First-principles data

RbPb2I5 (I4/mcm)
functional: PET-MAD-S 1.6 (machine-learned potential)
volume per atom: 41 A^3/atom

rock-salt CdS (Fm-3m)
functional: WC
volume per atom: 20 A^3/atom
measured: CdS (F-43m): volume 24.81 Å³/atom (diffraction)